crystal  symmetry  case  method  result  measured
Na3Mn2BiO6  C2  +1.5% biaxial strain in the (001) plane  r2SCAN  magnetization M 0.00 μB/atom  -
Mo-Ir-Ag-Pt compound Mo2IrAg2Pt3  Pmm2  uniaxial strain ∥ [001]: -3%  r2SCAN  lattice constant a 2.772 Å; length of lattice vector b 4.612 Å; cell parameter along the c axis 9.563 Å; density 16.09 g/cc; avg. NN distance r_NN 2.755 Å; shortest Pt–X distance (X in the first shell) 2.757 Å  -
Ba4Ge3O10  I4/mmm  -  r2SCAN  E_form -2.46 eV per atom  -
BaCa2ZnSi2O8  P-3m1  -  r2SCAN  calculated E_g^dir 5.385 eV  -
tetragonal yttrium dicarbide  -  uniaxial strain ∥ [110]: -2%  r2SCAN  calculated band gap E_g 0.00 eV  unstrained YC2 (CaC2 type (C11a), body-centred tetragonal, I4/mmm): band gap = 0 eV (a metal, no gap)
Ga2AsSb  P3m1  -  PBEsol  density 5.457 g/cc; avg. NN distance r_NN 2.512 Å; lattice constant a 4.154 Å; cell parameter along the c axis 27.37 Å; mean distance d_avg of the 4 nearest atoms from the As site 2.501 Å  -
Mn-Co-Pt compound Mn2CoPt  Cmmm  using the Mn2CoNi cell parameters  PBEsol  avg. NN distance r_NN 2.423 Å; mean distance d_avg of the 12 nearest atoms from the Pt site 2.440 Å  -
Sn5S4Se6  C2/m  -  rev-vdW-DF2  calculated band gap E_g 0.61 eV  SnS0.8Se1.2 (alloy, P-3m1): band gap = 1.53 eV (300 K, piezoreflectance)
Nb-V compound NbV3  P4/nmm  -  PBEsol  density 7.222 g/cc; avg. NN distance r_NN 2.606 Å; lattice constant a 3.044 Å; cell parameter along the c axis 12.19 Å; mean distance d_avg of the 13 nearest atoms from the Nb site 2.862 Å  -
C4H3As3  Pc  -  LDA  orientationally averaged effective hole mass (harmonic average) 3.676 m₀  -
C6H6N2O2Te  P-1  biaxial ε_∥ = -2%, (001) plane  r²SCAN+D3(BJ)  CBM effective mass 2.44 m₀  -
TiPd  P4/nmm  -  EAM (force field)  bulk modulus K 136 GPa  -